First-principles data

FeNiCu in No. 129 by r²SCAN => electric field gradient (EFG) Vzz at iron nuclei 0.67 ×10²¹ V/m², η of the EFG at Fe 0.00, electric field gradient (EFG) Vzz at nickel nuclei 1.11 ×10²¹ V/m², η of the EFG at Ni 0.00, magnitude of the Ni quadrupole coupling constant 4.37 MHz, highest ν_NQR(Ni) 2.18 MHz
Ti2FeCoIr2In2 in No. 115 by r²SCAN => net magnetization 0.00 Bohr magnetons per atom
La4AgZn3 in No. 123 by r²SCAN => average Bader charge of La 1.16 e, average Bader charge of Ag -1.23 e, average Bader charge of Zn -1.13 e
PbN2S2 in No. 19 by r2SCAN+rVV10 => electron m* (∥ c) 1.3 m_0, effective electron mass in the b direction 1.6 m_0, conduction-band effective mass along a 2.0 m_0
Sc6IrCu2 in No. 71 by r²SCAN => real permittivity ε′ at 633 nm -1.3, ε2 at 633 nm 21
YbYAgS3 in No. 12 by r²SCAN => ⟨ε2^inter⟩ (800–2500 nm) 4.0
Sc5TiC4 in No. 12 by r²SCAN => Sc 3d projected DOS at the Fermi level (states/eV per Sc atom) 0.22, Ti 3d projected DOS at the Fermi level (states/eV per Ti atom) 0.35, C 2p projected DOS at the Fermi level (states/eV per C atom) 0.074
VS2 in No. 160 by r2SCAN+rVV10 => largest on-site spin moment (sphere-integrated) 0.92 Bohr magnetons
Ag2SiP2 in No. 122 by r²SCAN => m* of holes parallel to the (001) plane 0.40 m_0, mh* along c 0.18 m_0
BiFeO3 in No. 167 by r2SCAN+U shifted to the HSE06 gap => n⊥c (λ = 589 nm) 2.88, nc(589 nm) 2.85; vs observed: BiFeO3 (R3c): refractive index = 2.91 (at 1550 nm, 298 K, polycrystalline film, graded-index model, spectroscopic ellipsometry); BiFeO3 (rhombohedral 3m perovskite, R3c): refractive index = 2.836 (film, 47 nm, at 800 nm, in the basal plane, spectroscopic ellipsometry)
MgZrPdCu in No. 216 by r²SCAN => Zr 4d projected DOS at the Fermi level (states/eV per Zr atom) 1.66, Pd 4d projected DOS at the Fermi level (states/eV per Pd atom) 0.24, Cu 3d projected DOS at the Fermi level (states/eV per Cu atom) 0.19
Nb6SnSb in Pm-3 by r²SCAN => unscreened Drude ħω_p 3.06 eV, position of the lowest plasmon resonance 20.29 eV, solar absorptance αs (opaque) 40 %, luminous transmittance T_lum for a 10 nm thin film 17 %, ⟨ε2^inter⟩ (800–2500 nm) 46